Formula  Symmetry  System  measured  Method  Result
L12 Pd3Sn  Pm-3m  Rh substituting for Pd, 1 in 24  -  r2SCAN meta-GGA  cell parameter a 4.005 Å; mean dopant–neighbour distance over the 12 closest atoms 2.822 Å; atomic volume change ΔΩ/Ω_0 -0.264 %
hafnium platinum sulfide HfPt2S6  R-3  point defect Y(Hf), on 1 of 4 sublattice sites  -  r2SCAN+D3(BJ)  cell parameter a 6.086 Å; lattice parameter c 17.23 Å; mean dopant–neighbour distance over the 6 closest atoms 2.680 Å; atomic volume change ΔΩ/Ω_0 0.533 %
lanthanum bismuth aluminum oxide LaBiAl2O6  Imm2  -  -  r2SCAN meta-GGA  cell parameter a 5.377 Å; cell length b 7.543 Å; lattice parameter c 5.423 Å
cesium ytterbium sulfide CsYbS2  R-3m  -  a = 4.022, c = 23.914 Å  HSE06 hybrid DFT  cell parameter a 4.012 Å; lattice parameter c 24.02 Å
zirconium tungsten oxide ZrWO4  I41/amd  point defect Nb(Zr), on 1 of 4 sublattice sites  -  r2SCAN meta-GGA  cell parameter a 4.961 Å; lattice parameter c 10.06 Å; mean dopant–neighbour distance over the 8 closest atoms 2.163 Å; atomic volume change ΔΩ/Ω_0 -0.853 %
intermetallic LaYPd5Ga2  P4/mmm  -  -  r2SCAN meta-GGA  cell parameter a 4.255 Å; lattice parameter c 9.205 Å
intermetallic Mn2Fe2CoNi11  Pmmm  point defect Cr(Fe), on 1 of 4 sublattice sites  -  DFT (PBEsol)  cell parameter a 3.487 Å; cell length b 6.972 Å; lattice parameter c 7.033 Å; mean dopant–neighbour distance over the 12 closest atoms 2.453 Å; atomic volume change ΔΩ/Ω_0 -0.263 %
calcium vanadium antimonide CaV3Sb4  Fmmm  point defect Sn(Sb) (6-fold site), on 1 of 16 sublattice sites  -  r2SCAN meta-GGA  cell parameter a 5.590 Å; cell length b 9.741 Å; lattice parameter c 24.20 Å; mean dopant–neighbour distance over the 6 closest atoms 2.769 Å; atomic volume change ΔΩ/Ω_0 -0.041 %
intermetallic La2Pt3Ga4Al  P-4m2  -  -  r2SCAN meta-GGA  cell parameter a 4.279 Å; lattice parameter c 10.74 Å
beryllium selenide BeSe  -  2D form  -  r2SCAN meta-GGA  cell parameter a 3.653 Å; out-of-plane distance between the outermost atoms 3.032 Å
barium ruthenium tin oxide Ba2RuSnO6  Fm-3m  -  -  DFT (PBEsol)  cell parameter a 8.115 Å
magnesium nickel silicide MgNiSi  Pnma  point defect Fe(Ni), on 1 of 8 sublattice sites  -  r2SCAN meta-GGA  cell parameter a 6.370 Å; cell length b 3.944 Å; lattice parameter c 6.697 Å; mean dopant–neighbour distance over the 4 closest atoms 2.281 Å; atomic volume change ΔΩ/Ω_0 -0.304 %
TiSi2-type RuAl2  -  point defect C(Al), on 1 of 32 sublattice sites  -  r2SCAN meta-GGA  cell parameter a 4.704 Å; cell length b 7.974 Å; lattice parameter c 8.783 Å; mean dopant–neighbour distance over the 10 closest atoms 2.605 Å; atomic volume change ΔΩ/Ω_0 -0.141 %
manganese aluminum silicide MnAlSi  P4/nmm  -  -  DFT (PBEsol)  cell parameter a 3.788 Å; lattice parameter c 5.707 Å; crystallographic density D_x 4.462 g/cm^3; mean nearest-neighbour distance 2.427 Å; minimum distance between any two atoms 2.394 Å
half-Heusler MgPdSb  -  point defect Sn(Sb), doped with 7.69% tin  -  r2SCAN meta-GGA  cell parameter a 6.295 Å; mean dopant–neighbour distance over the 4 closest atoms 2.724 Å; atomic volume change ΔΩ/Ω_0 0.018 %
intermetallic Zr2Ni3CuGa2  P3m1  point defect Pb(Ga) (next to 3 Cu and 3 Ni), on 1 of 8 sublattice sites  -  r2SCAN meta-GGA  cell parameter a 4.132 Å; lattice parameter c 8.040 Å; mean dopant–neighbour distance over the 6 closest atoms 2.598 Å; atomic volume change ΔΩ/Ω_0 1.935 %
YGe2NbO8  I-4m2  point defect Ga(Ge) (site 1 of 2), on 1 of 8 sublattice sites  -  r2SCAN meta-GGA  cell parameter a 6.770 Å; lattice parameter c 6.279 Å; mean dopant–neighbour distance over the 4 closest atoms 1.844 Å; atomic volume change ΔΩ/Ω_0 0.503 %
palladium platinum nickel germanide Pd3Pt2NiGe3  Pm  point defect Zn(Pt) (4-fold site), on 1 of 8 sublattice sites  -  r2SCAN meta-GGA  cell parameter a 6.549 Å; cell length b 3.483 Å; lattice parameter c 6.639 Å; mean dopant–neighbour distance over the 4 closest atoms 2.615 Å; atomic volume change ΔΩ/Ω_0 -0.212 %
1T-VSe2  P-3m1  -  a = 3.35, c = 6.1 Å (1T)  r2SCAN+D3(BJ)  cell parameter a 3.402 Å; lattice parameter c 6.086 Å
beryllium zinc telluride BeZnTe2  Pmn21  point defect Sb(Te) (next to 3 Be and 1 Zn), on 1 of 16 sublattice sites  -  r2SCAN meta-GGA  cell parameter a 4.146 Å; cell length b 8.325 Å; lattice parameter c 5.884 Å; mean dopant–neighbour distance over the 4 closest atoms 2.474 Å; atomic volume change ΔΩ/Ω_0 -0.334 %
stannite Cu2HgSiTe4  -  point defect Sb(Cu), on 1 of 8 sublattice sites  -  r2SCAN meta-GGA  cell parameter a 6.365 Å; lattice parameter c 11.59 Å; mean dopant–neighbour distance over the 4 closest atoms 3.004 Å; atomic volume change ΔΩ/Ω_0 4.736 %
monoclinic ZnAs2  -  point defect Al(Zn) (site 1 of 2), on 1 of 16 sublattice sites  -  r2SCAN meta-GGA  cell parameter a 9.243 Å; cell length b 7.684 Å; lattice parameter c 8.084 Å; mean dopant–neighbour distance over the 4 closest atoms 2.471 Å; atomic volume change ΔΩ/Ω_0 0.420 %
orthorhombic PtSi  -  point defect Mo(Pt), on 1 of 16 sublattice sites  -  r2SCAN meta-GGA  cell parameter a 5.603 Å; cell length b 3.559 Å; lattice parameter c 6.034 Å; mean dopant–neighbour distance over the 10 closest atoms 2.675 Å; atomic volume change ΔΩ/Ω_0 -0.235 %
cesium copper oxide CsCu3O2  P-3m1  point defect Pt(Cu), doped with 16.7% platinum  -  r2SCAN meta-GGA  cell parameter a 5.123 Å; lattice parameter c 5.636 Å; mean dopant–neighbour distance over the 2 closest atoms 2.020 Å; atomic volume change ΔΩ/Ω_0 1.224 %
Sc3Se2S  Immm  -  -  r2SCAN meta-GGA  cell parameter a 3.804 Å; cell length b 5.345 Å; lattice parameter c 11.51 Å; crystallographic density D_x 4.608 g/cm^3; mean nearest-neighbour distance 2.611 Å; minimum distance between any two atoms 2.538 Å
SrCuO6I  P312  -  -  HSE06 hybrid DFT  cell parameter a 5.104 Å; lattice parameter c 5.410 Å
HfNb2CN2  I4mm  -  -  r2SCAN meta-GGA  cell parameter a 3.150 Å; lattice parameter c 13.66 Å
2H-NbS2  P63/mmc  -  a = 3.31, c = 11.89 Å (hexagonal, two-layer)  rVV10  cell parameter a 3.376 Å; lattice parameter c 12.00 Å
zirconium cobalt silicide ZrCoSi  Pnma  -  -  r2SCAN meta-GGA  cell parameter a 6.454 Å; cell length b 3.845 Å; lattice parameter c 7.074 Å
AgP3O8  C2/m  point defect Cd(Ag), on 1 of 4 sublattice sites  -  HSE06 hybrid DFT  cell parameter a 7.689 Å; cell length b 4.834 Å; lattice parameter c 8.266 Å; mean dopant–neighbour distance over the 2 closest atoms 2.320 Å; atomic volume change ΔΩ/Ω_0 0.278 %
yttrium hafnium carbide Y2HfC3  C2/m  -  -  r2SCAN meta-GGA  cell parameter a 5.994 Å; cell length b 3.466 Å; lattice parameter c 8.622 Å; crystallographic density D_x 7.274 g/cm^3; mean nearest-neighbour distance 2.421 Å; average bond length from Hf to its 6 closest atoms 2.348 Å
gadolinium lanthanum oxide GdLa2O3  P-3m1  -  -  DFT (PBEsol)  cell parameter a 3.523 Å; lattice parameter c 8.762 Å; crystallographic density D_x 8.518 g/cm^3; mean nearest-neighbour distance 2.456 Å; minimum distance between any two atoms 2.394 Å